DFT results

lithium niobate-type magnesium titanate
functional: r²SCAN
E_f: -3.22 eV atom⁻¹
lab value: MgTiO3 (R-3): formation enthalpy = -1570 kJ/mol (298 K, Kubaschewski's thermochemical tables)

C2 Sc1 W1 (space group I41/amd, #141)
functional: PBEsol
E_f: -0.44 eV atom⁻¹